CdIn2Te4 [I-42m] by HSEsol => volume per atom 34.4 A^3/atom; vs observed: CdIn2Te4 (I-4): volume = 34.10 Å³/atom (diffraction)